Task: estimate the hybrid DFT (HSE06) result for SrV4O9 (P4/n).
Answer: mean altermagnetic spin-splitting energy calculated with the HSE06 hybrid functional 0.030 eV

Task: estimate the r2SCAN+rVV10 result for Ge2TeS6 (C2221).
Answer: E$_{f}$ -0.19 eV per atom

Q: What does r2SCAN+rVV10 give for Sc$_{2}$V$_{3}$Sb$_{4}$ (P6$_{3}$/mmc)?
A: The E$_{f}$ is -0.56 eV per atom.

Q: What does DFT (r2SCAN) give for Sr$_{3}$IrO$_{5}$ (P4/mbm)?
A: The E$_{f}$ is -2.35 eV per atom.

Task: estimate the r2SCAN+U+rVV10 result for CsMnBr$_{3}$ (P6$_{3}$/mmc).
Answer: highest magnetic moment on any atom 4.54 Bohr magnetons, magnetization 0.00 T and energy gain of the FM state over the most stable alternative spin configuration -25 meV per magnetic atom
Experiment gives CsMnBr3 (P63/mmc) an ordered moment of 3.3 μB (for Mn, neutron diffraction).

Q: What does DFT (r2SCAN) give for V$_{2}$Ni$_{3}$Si (P6$_{3}$/mmc)?
A: The highest magnetic moment on any atom is 1.28 Bohr magnetons, the magnetization is 0.64 T, the abs(P(E$_{F}$)) is 2 % and the energy gain of the FM state over the most stable alternative spin configuration is 10 meV per magnetic atom.

Q: What does DFT (r2SCAN) give for LiBe$_{2}$H$_{3}$(BH$_{4}$)$_{2}$ (I$\bar{4}$)?
A: The average volume per atom is 8.9 Å3/atom.

Task: estimate the DFT (r2SCAN) result for KNbAs$_{2}$ (C2/c).
Answer: crystal density 3.55 g cm⁻³ and energy above the convex hull of competing phases 298 meV atom⁻¹

Task: estimate the DFT (r2SCAN) result for Rb$_{3}$Cu$_{2}$Cl$_{9}$ (R$\bar{3}$c).
Answer: E$_{f}$ -1.31 eV per atom

Task: estimate the DFT (r2SCAN) result for K$_{2}$Nb$_{3}$SbO$_{11}$ (P$\bar{1}$).
Answer: B$_{0}$ 172 GPa

Q: What does DFT (r2SCAN) give for HgNiO$_{3}$ (R$\bar{3}$)?
A: The crystal density is 8.95 g cm⁻³ and the cohesive energy is 3.35 eV per atom.

Q: What does hybrid DFT (HSE06) give for Rb$_{2}$HgP (P6$_{3}$/mmc)?
A: The calculated minimum direct energy gap is 1.82 eV and the calculated electronic band gap E$_{g}$ with SOC included is 1.63 eV.

Q: What does DFT (r2SCAN) give for BaLaO$_{2}$ (Fd$\bar{3}$m)?
A: The crystal density is 6.78 g cm⁻³, the energy above the convex hull of competing phases is 65 meV atom⁻¹, the cohesive energy is 5.85 eV per atom and the Fermi-level density of states is 0.35 per eV per atom.

Q: What does r2SCAN+rVV10 give for Ca$_{2}$SnI$_{3}$ (R$\bar{3}$m)?
A: The crystal density is 4.22 g cm⁻³, the energy above the convex hull of competing phases is 5 meV atom⁻¹ and the cohesive energy is 3.57 eV per atom.

Task: estimate the r2SCAN+U+rVV10 result for Co$_{2}$HfSnO$_{6}$ (Pc).
Answer: crystal density 7.73 g cm⁻³ and energy above the convex hull of competing phases 65 meV atom⁻¹

Task: estimate the DFT (r2SCAN) result for GaRuO$_{4}$ (I$\bar{4}$m2).
Answer: magnetic moment per atom 0.00 μB/atom